Computed values

V2WCr3 [Cmmm], (100) surface plane, 6.2 Å thick film; r2SCAN; calculated band gap 0.0 eV
LiSrP [P6_3/mmc]; GW (G₀W₀@r2SCAN); calculated band gap 2.3 eV
NaCl-type MgSe; r2SCAN; calculated band gap 2.4 eV; vs expt.: MgSe (zinc blende, F-43m): band gap = 4.05 eV (300 K)
Y5NiSe4 [I4/m], (001) surface plane, 11.4 Å thick film; HSE06; calculated band gap 0.0 eV
NiCu3 [Pmmn], (001) surface, 8.6 Å film; HSE06; calculated band gap 0.0 eV; vs expt.: bulk Cu0.75Ni0.25 (alloy, Fm-3m): band gap = 0 eV (metallic, no gap)
Li3As [P6_3/mmc], (0001) surface plane, 3.9 Å thick film; evGW0@r2SCAN; calculated band gap 2.8 eV
Zr2Mo2SiGe [P21/m]; HSE06; calculated band gap 0.0 eV
h-BN, nanosheet, 5-layer slab; LDA; calculated band gap 4.1 eV; vs expt.: BN (hexagonal, trilayer, P63/mmc): band gap = 6.2 eV (few layers, doped, 3 layers, 4.7 K, scanning tunnelling spectroscopy)
GaO [Immm], (010) surface, 6.0 Å film; HISS; calculated band gap 3.8 eV
ordered CuNiZn2Si0.5Ge0.5 [P2/m]; HSE06; calculated band gap 0.0 eV
monoclinic double perovskite Sr2InNbO6; HISS; calculated band gap 6.2 eV
NiAuSnBi [P3m1]; HISS; calculated band gap 0.0 eV
Sc2Mn3Ge [P63/mmc], (10-10) surface, 4.2 Å film; HSE06; calculated band gap 0.0 eV
CaLa2HfO6 [P2_1/c], (010) surface plane, 9.0 Å thick film; BEEF-vdW; calculated band gap 2.9 eV
Pd6Al5 [Immm], (001) surface, 6.4 Å film; r2SCAN; calculated band gap 0.0 eV
IrRh3 [I4/mmm], (100) surface, 5.7 Å film; HSE06; calculated band gap 0.0 eV
PtCoNi2B4 [Pm]; LAK; calculated band gap 0.0 eV
ordered Ga0.5Al0.5Se0.5S0.5 [P-3m1], nanosheet, 4-layer slab; HSE06+D3; calculated band gap 2.3 eV
YPd4Sb2 [P42/mnm]; r2SCAN; calculated band gap 0.0 eV
η-Ti3N2, (11-20) surface plane, 8.9 Å thick film; rMS-RPBEl; calculated band gap 0.0 eV
Ag2CuAl [P4mm]; vdW-DF3-opt2; calculated band gap 0.0 eV
BaMg2Ge2 [I4/mmm], (100) surface, 9.2 Å film; HSE06; calculated band gap 0.0 eV
MoPt4 [I4/m], (100) surface plane, 9.3 Å thick film; HSE06; calculated band gap 0.0 eV
RhZn8 [I4/mmm]; r2SCAN-L; calculated band gap 0.0 eV